At the SCAN level, TiMoVN3 (space group Imm2) shows a N(E) within ~0.2 eV of EF of 0.609 states/eV per atom.

At the PBEsol level, Hf2Ti2CrN5 (space group I4mm) shows a N(E) within ~0.2 eV of EF of 0.372 states/eV per atom, a spin polarization P close to the Fermi level of -12.92 % and a largest atomic spin magnetic moment of 2.324 μ_B.

At the LDA level, trigonal VSnS4 (space group P-3m1) (remark: doubtful) shows a N(E) within ~0.2 eV of EF of 0.338 states/eV per atom and a spin polarization P close to the Fermi level of 66.64 %.

At the PBE level, BiSbO2Te2 (space group Cmmm) shows a N(E) within ~0.2 eV of EF of 0.363 states/eV per atom.

At the revTPSS level, tetragonal HfTa2Nb2N5 (space group I4mm) (+1.6% biaxial strain in the (001) plane) (remark: doubtful) shows a N(E) within ~0.2 eV of EF of 0.386 states/eV per atom.

At the r²SCAN+rVV10 level, MoReS4 (space group P-6m2) shows a N(E) within ~0.2 eV of EF of 0.395 states/eV per atom, a spin polarization P close to the Fermi level of 61.73 % and a largest atomic spin magnetic moment of 0.783 μ_B.

At the rev-vdW-DF2 level, hexagonal TiReS2Se2 (space group P-6m2) shows a N(E) within ~0.2 eV of EF of 0.578 states/eV per atom.

At the PBE level, hexagonal manganese telluride (MnTe) (space group P6_3/mmc) (remark: doubtful: the result may owe much to the strain of another method's geometry) shows a N(E) within ~0.2 eV of EF of 0.361 states/eV per atom, a ⟨vF⟩ of 3.215 10⁵ m/s and a largest atomic spin magnetic moment of 3.739 μ_B. Measurements on it find an ordered moment of 4.62 μB (for Mn, at 2 K, by neutron diffraction, on a single crystal).